Simulation summary

U2Ni3Si6 [Cmmm] by r2SCAN meta-GGA -> net magnetic moment μ 0.0 μB/atom
SrInSi [P63/mmc] by r2SCAN meta-GGA -> volume per atom 28 Å³/atom
HfMoO4(TeO3) [#14], NM calculation by r2SCAN meta-GGA -> theoretical density 5.60 g/cm³, atomization energy per atom 5.67 eV per atom
pavonite (AgBi3S5) by r2SCAN meta-GGA -> volume per atom 25 Å³/atom; vs experimental value: volume 24.46 Å³/atom (diffraction)
NaMnInS3 [#186] by r2SCAN meta-GGA -> magnetisation μ₀M with spins free to rotate 0.00 T, net magnetic moment per magnetic atom with unconstrained spin directions 0.00 μB
Cs2RbMnCl6 [#2] by r²SCAN+rVV10 (remark: the magnetic order is undecided) -> site magnetic moment (max.) 3.63 μB, μ0M 0.15 T, E(lowest non-FM order) − E(FM) 0.0 meV per magnetic atom
PbZrSiO5 [#15] by r²SCAN+rVV10 -> E_form -2.9 eV per atom
Mg2MnO4 [#65] by r²SCAN+U -> net magnetic moment μ 0.0 μB/atom
Cs3LuCl6 [#14] by DFT (PBE) -> volume per atom 39 Å³/atom
CuPt3O6 [#65] by r2SCAN meta-GGA -> site magnetic moment (max.) 0.58 μB, μ0M 0.09 T, abs((N_↑ − N_↓)/(N_↑ + N_↓)) at EF 45 %
SrFeVO5 [#15], transition: Néel by r²SCAN linear response -> Curie-Weiss temperature from linear response -739 K, linear-response magnon bandwidth W 90 meV, magnon velocity from linear response 47.6 km s⁻¹
KNa3AgF5 [#160] by r²SCAN+U -> volume per atom 15 Å³/atom
Cs2HgSnSe4 [#121] by the RPA on the volume (on PBEsol's orbitals) -> V0 (RPA) 32.86 Å³/atom
Na3VCl6 [#14] by r²SCAN+U -> degree of spin polarisation of a current flowing in the best direction 0.0 %, max. AM spin splitting 0.00 eV, average altermagnetic (AM) splitting of opposite-spin bands 0.000 eV, energy gain of the most stable altermagnetic configuration over the lowest non-altermagnetic one -0.5 meV per magnetic atom
UMgRu2 [#225] by DFT (PBE) -> site magnetic moment (max.) 1.24 μB, μ0M 0.20 T, abs((N_↑ − N_↓)/(N_↑ + N_↓)) at EF 69 %, E(lowest non-FM order) − E(FM) 33 meV per magnetic atom
Ag2InGaS4 [#82] by r²SCAN+rVV10 -> net magnetic moment μ 0.0 μB/atom
BiOF (bismuthyl fluoride) [#98] by HSE06 hybrid DFT -> net magnetic moment μ 0.0 μB/atom
LiPt2Cu [#65] by r2SCAN meta-GGA -> computed VBM–CBM gap 0.0 eV
NbAu5Ga2 [#55] by r2SCAN meta-GGA -> computed VBM–CBM gap 0.0 eV
CuAu-type copper indium disulfide by r²SCAN+rVV10 -> net magnetic moment μ 0.0 μB/atom
EuTa3Se6 [#182] by r2SCAN meta-GGA -> E_form -1.2 eV per atom
Ba2CuPdO4 [#11] by r2SCAN meta-GGA -> computed min. direct gap 0.65 eV
RuAl6 [#63] by DFT (PBE) -> computed VBM–CBM gap 0.0 eV
BaAuBi [P63/mmc] by HSE06 hybrid DFT -> E_form -0.9 eV per atom
NaYSe2 [#12] by r2SCAN meta-GGA -> theoretical density 4.45 g/cm³, atomization energy per atom 4.52 eV per atom
Ag6Mo10O33 [#2] by r²SCAN+rVV10 -> computed VBM–CBM gap 1.9 eV
ThCl4 [I41/a] by r²SCAN+rVV10 -> volume per atom 26 Å³/atom; vs experimental value: ThCl4 (I41/amd): volume 26.88 Å³/atom (diffraction)
TaNbCN [#160] by r2SCAN meta-GGA -> E_form -0.9 eV per atom
K2Pt3S4 [#70] by r2SCAN meta-GGA -> theoretical density 6.11 g/cm³, energy relative to competing phases 34 meV per atom, atomization energy per atom 4.23 eV per atom
Mn5Fe4Si3 [#164] by r2SCAN meta-GGA -> net magnetic moment μ 0.6 μB/atom
TiFeH3 [P4mm] by r2SCAN meta-GGA -> volume per atom 7 Å³/atom
CsZnCoF6 [Imma] by r²SCAN+U -> E_form -2.6 eV per atom